Calculated properties

[DFT-r2SCAN] AlBN2 (P3m1), Ge incorporated on the Al sublattice, on 1 of 9 sublattice sites (remark: doubtful: it includes the strain energy of another functional's geometry): substitution energy = 5.85 eV
[HSE03] ordered Sc0.4In0.4Ga0.2N (Cm): calculated largest spacing between adjacent energy levels near the Fermi level = 2.557 eV, calculated energy of the lowest unoccupied state relative to the highest occupied state = 2.557 eV
[DFT-PBE] intermetallic ZrTa (0 1 0) surface (Cmmm), film 11.9 angstroms in thickness: density of states at the Fermi level = 1.533 states/eV per atom
[DFT-r2SCAN] Cu3SbSe4 (I-42m), W substituting for Sb, 1 in 4: substitution energy = 0.30 eV
[DFT (LDA)] In2PAs (I-42d), (110) surface, 4.2 Å film (remark: doubtful: it includes the strain energy of another functional's geometry): γ_surf = 0.62 J/m2
[PBE+D3(BJ)] Zr4Mo4S15Br (P3m1): a = 6.669 Å, lattice parameter c = 12.19 Å
[DFT-PBEsol] bismuth selenide, two-dimensional structure: ionization potential (IP) = 5.94 eV
[WC] CaIn2Si2 (calcium indium silicide) (P4mm) (remark: doubtful): DOS within ~0.4 eV of E_F = 0.199 states/eV per atom
[DFT-PBEsol] MnRuP2 (manganese ruthenium phosphide) (Pmn21), (1 0 0) facet, film 4.4 angstroms in thickness (remark: doubtful): mean nearest-neighbour distance = 2.215 Å, film thickness (nucleus to nucleus) = 3.091 Å, minimum distance between any two atoms = 2.049 Å
[DFT-PBE] ordered In0.5Ga1.5P0.5Sb0.5Bi (Cm): average distance from Sb to its 4 nearest neighbors = 2.744 Å, average distance from Bi to its 4 nearest neighbors = 2.795 Å
[optB86b-vdW] TiSnSSe3 (Cm), two-dimensional structure, 1-layer slab: DOS within ~0.2 eV of E_F = 0.203 states/eV per atom
[DFT-PBEsol] AuCu3-type lanthanum tristannide: a = 4.732 Å [expt.: a = 4.77 Å (L1_2)]
[MACE-MPA-0 (machine-learned potential)] ZrSi2O6 (C222): atomic volume = 17.5 Å^3/atom
[rev-vdW-DF2] HfSn3Zr4S16 (C2/m): formation energy = -1.24 eV atom⁻¹
[PW91] tin monoxide, two-dimensional structure: ionization potential (IP) = 5.18 eV
[DFT-PBEsol] Sc3AlO6 (R3): a = 5.185 Å, lattice parameter c = 13.78 Å
[DFT-PBE] intermetallic TaNiAl2 (1 0 0) surface (I-4m2), film 7.6 angstroms in thickness: mean nearest-neighbour distance = 2.536 Å, film thickness (nucleus to nucleus) = 6.153 Å, minimum distance between any two atoms = 2.439 Å
[MEAM (force field)] titanium nitride: atomic volume = 9.5 Å^3/atom [expt.: volume = 9.49 Å³/atom (diffraction)]
[r²SCAN+D3(BJ)] Zr3S2Se4 (P-3m1), neutral Se antisite on the S site, 36-atom supercell, elemental reference states: E_f = 0.47 eV
[PET-OMat-S (machine-learned potential)] In2Al3P4As (Imm2): formation energy = -0.45 eV atom⁻¹
[DFT-PBE] GeBi2Se2Te2, neutral Ge vacancy in a sheet, 28-atom supercell, elemental reference states: E_f = 1.42 eV
[DFT-PBE] β-germanium nitride (0001) surface, film 6.2 angstroms in thickness: CBM depth below vacuum = 4.78 eV
[DFT-r2SCAN] cadmium bromide, Ga incorporated on the Cd sublattice in a sheet, on 1 of 12 sublattice sites: a = 4.006 Å, vertical distance between the top and bottom atoms = 3.127 Å, average distance from the dopant site to its 6 nearest neighbors = 2.774 Å, relative change in area per atom = -0.274 %
[r²SCAN+rVV10] TaMoS4 (tantalum molybdenum sulfide) (P-6m2): elastic tensor component C44 = 11.30 GPa
[DFT-PBE] intermetallic CoAg3Al6 (P3m1), Cd incorporated on the Al sublattice (next to 1 Co), on 1 of 18 sublattice sites: a = 4.311 Å, lattice parameter c = 10.57 Å, mean shortest interatomic distance from the doping site = 2.592 Å, per-atom volume change ΔV/V_0 = 1.241 %
[PBE+D3(BJ)] tetragonal FeTe (P4/nmm), sheet, 1 layer: work function = 4.18 eV [expt.: FeTe (P4/nmm): work function = 4.43 eV (film, 10 layers, (001) face, UPS)]
[PBE+D2] VAsBr (P3m1): DOS within ~0.2 eV of E_F = 0.722 states/eV per atom, average Fermi velocity = 2.109 10⁵ m/s, electron spin polarization in an energy window around E_F = 26.40 %, maximum site-projected spin moment = 0.672 μ_B
[MACE-MPA-0 (machine-learned potential)] SrCaSi (strontium calcium silicide) (Pnma), (0 1 0) facet, film 7.3 angstroms in thickness: γ_surf = 0.67 J/m2
[DFT-PBEsol] Cu2TlSe2 (copper thallium selenide) (I4/mmm), (1 0 0) facet, film 5.7 angstroms in thickness: work function = 5.15 eV
[DFT-PBEsol] ordered Hf0.75Zr0.25O2 (Pmm2), F incorporated on the O sublattice (site 2 of 6), on 1 of 16 sublattice sites: a = 3.600 Å, b-axis length = 7.156 Å, lattice parameter c = 5.135 Å, average distance from the dopant site to its 2 nearest neighbors = 2.157 Å, per-atom volume change ΔV/V_0 = 0.301 %
[revTPSS] hafnium silicate (P63mc): calculated minimum direct energy gap = 5.195 eV
[DFT-PBEsol] Cs2PdF6 (cesium palladium fluoride) (Fm-3m), Ag incorporated on the Pd sublattice, on 1 of 4 sublattice sites: a = 8.964 Å, average distance from the dopant site to its 6 nearest neighbors = 1.981 Å, per-atom volume change ΔV/V_0 = 0.403 %